Simulation summary

In experiments on Ni2HfAl (Fm-3m), a = 6.08 Å. When Heusler Ni2HfAl in Fm-3m is calculated with r2SCAN, the unit cell dimension a is 6.0422 Å.

When rock salt ZnO with Mg on 8.33% of the cation sites (stress-free, one quasi-random Zn44Mg4O48 cell) is calculated with r2SCAN (remark: not checked against measurements), the a-axis length is 4.262 Å.

When wurtzite AlN with 33.3% Gd on the cation sublattice ((0001) film at +3% biaxial strain, one quasi-random Al32Gd16N48 cell) is calculated with PBEsol (remark: not checked against measurements), the a-axis length is 3.455 Å and the lattice parameter c is 5.056 Å.

When layered hexagonal (held flat) GaN with Zr on 6.25% of the cation sites and compensating vacancies on 2.08% of the cation sites (stress-free, one quasi-random Ga44Zr3N48 cell) is calculated with r2SCAN+rVV10 (remark: not checked against measurements), the a-axis length is 3.323 Å and the lattice parameter c is 4.741 Å.

We ran HSE06 on polar orthorhombic (Pca21) ZrO2 with Si on 6.25% of the cation sites, with the dopants filling adjacent cation planes in turn, normal to the polar phase's b axis (stress-free, Zr30Si2O64 cell) (remark: not checked against measurements) and found that its a-axis length is 5.287 Å, its lattice constant b is 5.031 Å and its lattice parameter c is 5.076 Å.

When the polar Pca2₁ phase of HfO2 with 3.12 cat.% Sr and compensating vacancies on 1.56% of O sites ((111) film at +1% biaxial strain, one quasi-random Hf31SrO63 cell) is calculated with r2SCAN+rVV10 (remark: not checked against measurements), the a-axis length is 5.266 Å, the lattice constant b is 5.044 Å and the lattice parameter c is 5.083 Å.

Measurements on LaPd2Si2 (I4/mmm) find a = 4.284, c = 9.862 Å (ThCr2Si2-type tetragonal, powder X-ray diffraction). When LaPd2Si2 in I4/mmm is calculated with RPBE, the unit cell dimension a is 4.335 Å and the c is 10.0512 Å.

We ran r2SCAN+rVV10 on wurtzite AlN with 16.7% Y on the cation sublattice ((0001) film at +2% biaxial strain, one quasi-random Al40Y8N48 cell) (remark: not checked against measurements) and found that its a-axis length is 3.288 Å and its lattice parameter c is 4.991 Å.

When the polar Pca2₁ phase of Hf0.5Zr0.5O2 with 6.25 cat.% Y and 6.25 cat.% Ta ((001) film at +2% biaxial strain, one quasi-random Hf14Zr14Y2Ta2O64 cell) is calculated with PBEsol (remark: not checked against measurements), the a-axis length is 5.352 Å, the lattice constant b is 5.145 Å and the lattice parameter c is 5.007 Å.

We ran r2SCAN+rVV10 on zinc blende GaN with Zn on 4.17% of the cation sites and Ta on 2.08% of the cation sites (stress-free, one quasi-random Ga45Zn2TaN48 cell) (remark: not checked against measurements) and found that its a-axis length is 4.502 Å.

We ran r2SCAN+rVV10 on rutile TiO2 with 2 Ti replaced by Al and 1 oxygen vacancy in a supercell of 8 formula units (lowest arrangement found, (100) film at +2% biaxial strain, space group P1, the ideal rutile cell's axes) (remark: not checked against measurements) and found that its unit-cell dimension a is 4.431 Å, its lattice parameter b is 4.625 Å, its c is 3.013 Å, its V_cell/Z is 30.86 Å3 and its maximum lattice angle deviation from 90° is 1.9 °.

When tellurium-doped Hf0.5Zr0.5O2 in the polar Pca2_1 phase, Te on 3.12% of cation sites (stress-free, one quasi-random Zr16Hf15TeO64 cell) is calculated with r2SCAN+rVV10 (remark: not checked against measurements), the a-axis length is 5.263 Å, the lattice constant b is 5.048 Å and the lattice parameter c is 5.069 Å.

In the lab, La (P63/mmc) shows a = 3.774, c = 12.17 Å (four-layer hexagonal close-packed cell). We ran RPBE on alpha-La (remark: the structure isn't fully relaxed; the lattice has imaginary phonons at 295 K in one or more functionals) and found that its unit cell dimension a is 3.834 Å and its c is 12.316 Å.

When GaN:As (wurtzite, 2.08% of anion sites substituted) (stress-free, Ga48N47As cell) is calculated with r2SCAN (remark: not checked against measurements), the a-axis length is 3.200 Å and the lattice parameter c is 5.214 Å.

We ran HSE06 on Pca2_1 ZrO2:(Gd,Ti) with 6.25% Gd and 3.12% Ti on the cation sublattice and 1.56% charge-compensating V_O on the O sublattice (stress-free, one quasi-random Zr29Gd2TiO63 cell) (remark: not checked against measurements) and found that its a-axis length is 5.281 Å, its lattice constant b is 5.087 Å and its lattice parameter c is 5.113 Å.

We ran LDA on polar orthorhombic (Pca21) ZrO2 with Y on 6.25% of the cation sites and compensating vacancies on 1.56% of the O sites ((111) film at -1% biaxial strain, one quasi-random Zr30Y2O63 cell) (remark: not checked against measurements) and found that its a-axis length is 5.194 Å, its lattice constant b is 5.015 Å and its lattice parameter c is 5.053 Å.